Computed values

rock-salt AlSb [Fm-3m] was studied in r2SCAN, where its volume equals 24 Å³ per atom. In the lab, AlSb (F-43m) shows a volume of 28.86 Å³/atom (diffraction).
KLaTi₂O₆ [Amm2] (+3% uniaxial strain along [100]) was studied in PBEsol, where its lattice constant a equals 8.039 Å, its lattice constant b equals 5.450 Å, its lattice constant c equals 5.450 Å, its density equals 5.143 g/cm³, its mean distance to the nearest neighbour equals 2.105 Å and its shortest distance from Ti to its first shell of neighbours equals 1.940 Å.